{"compound": "AgInSe2", "space_group": "R-3m", "system": "+0.8% uniaxial strain along [1-100]", "method": "optB88-vdW", "volume [Å³ per atom]": 23.5, "experiment": "unstrained AgInSe2 (I-42d): volume = 27.00 Å³/atom (diffraction)"}
{"compound": "HfGeSi2O8", "space_group": "Pm", "system": "+3% biaxial strain in the (010) plane", "method": "PET-OMAD-S (machine-learned potential)", "volume [Å³ per atom]": 9.7}
{"compound": "In₈Te₃Se₃S₂", "space_group": "#156", "method": "PBE+D3(BJ)", "volume [Å³ per atom]": 30.8}
{"compound": "cotunnite (lead chloride)", "system": "-1.6% uniaxial strain parallel to [100]", "method": "SevenNet-l3i5 (machine-learned potential)", "volume [Å³ per atom]": 28.1, "experiment": "unstrained PbCl2 (Pnma): volume = 25.91 Å³/atom (diffraction)"}
{"compound": "KCu3O2", "space_group": "R-3m", "method": "DFT-PBE", "volume [Å³ per atom]": 17.5}
{"compound": "ordered Mg₀.₂₅Zn₀.₇₅O", "space_group": "#25", "system": "(001) in-plane biaxial strain of -0.75%", "method": "SCAN", "volume [Å³ per atom]": 11.7}
{"compound": "zirconium silicate", "space_group": "#119", "method": "DFT-PBEsol", "volume [Å³ per atom]": 11.4, "experiment": "ZrSiO4 (I41/amd): volume = 10.93 Å³/atom (diffraction)"}
{"compound": "InGaSe₂Te", "space_group": "#160", "method": "PBE+D3(BJ)", "volume [Å³ per atom]": 24.6}